Simulation summary

PBEsol predicts that a gallium substitutional on germanium (GaGe) (site 1 of 2) in GeSi2N4 (Pm, monoclinic) (1 out of 4) (remark: doubtful: the moment doesn't fit the electron count, so bands are partly filled on this k-mesh) has a calculated largest gap near EF of 3.646 eV and a calculated E_LUMO − E_HOMO of 0.000 eV.
r²SCAN+D3(BJ) gives a neutral Te vacancy in Ga4TeSe3 (P3m1) (32-atom cell) a calculated largest gap near EF of 0.262 eV and a calculated E_LUMO − E_HOMO of 0.262 eV.
r2SCAN gives Y2Sc3AlN6 (C2/m) a calculated largest gap near EF of 0.625 eV and a calculated E_LUMO − E_HOMO of 0.625 eV.
HSE06@PBE gives zinc sulfide (I-4m2, tetragonal) (-1% biaxial strain in the (001) plane) a calculated largest gap near EF of 3.419 eV and a calculated E_LUMO − E_HOMO of 3.419 eV. When ZnS (sphalerite, F-43m) is measured, the band gap is 3.8 eV (p-type).
HSE06@PBE gives a neutral vacancy on the gallium sublattice (VGa) (site 1 of 3) in AlGa3InN5 (Cm, monoclinic) (30-atom simulation cell) (remark: doubtful) a calculated largest gap near EF of 0.718 eV.
PBE predicts that a neutral vacancy on the sodium sublattice (VNa) in GaNaK2P2 (C2/c, monoclinic) (24-atom simulation cell) has a calculated largest gap near EF of 1.138 eV and a calculated E_LUMO − E_HOMO of 0.000 eV.
PBE gives a neutral hydrogen interstitial (H_i) in zinc aluminate spinel (28-atom simulation cell) a calculated largest gap near EF of 1.259 eV and a calculated E_LUMO − E_HOMO of 0.616 eV.
HSE06@PBE predicts that a neutral hafnium self-interstitial (Hf_i) in baddeleyite-type hafnium oxide (24-atom simulation cell) has a calculated largest gap near EF of 3.360 eV and a calculated E_LUMO − E_HOMO of 0.837 eV. As measured, undoped HfO2 (P21/c) has a band gap of 5.9 eV.